Calculated properties

formula  space group  experiment  method  volume [Å³/atom]
Na2HgS2  No. 139  -  r2SCAN  26
Hf4CN3  No. 221  -  PBEsol  12
delafossite ScCuO2  No. 166  volume = 12.75 Å³/atom (diffraction)  PBE+U  13
tetragonal lead titanate  No. 99  volume = 12.63 Å³/atom (diffraction)  r2SCAN  13
Mo3Au  No. 225  -  PBEsol  16
TaLuS2  P-6m2  -  r2SCAN  21
rocksalt strontium sulfide  -  volume = 27.14 Å³/atom (diffraction)  PBEsol  27
NiAs-type nickel(II) telluride  No. 194  volume = 18.45 Å³/atom (diffraction)  PBEsol  18